Computed values

* trigonal ordered MgS0.5Se0.5 (P3m1): GGA-PBEsol volume per atom 24 A^3/atom
* orthorhombic SiO2 (C222_1): non-SCC DFTB (tight binding) volume per atom 14 A^3/atom; vs experiment: volume = 15.08 Å³/atom (diffraction)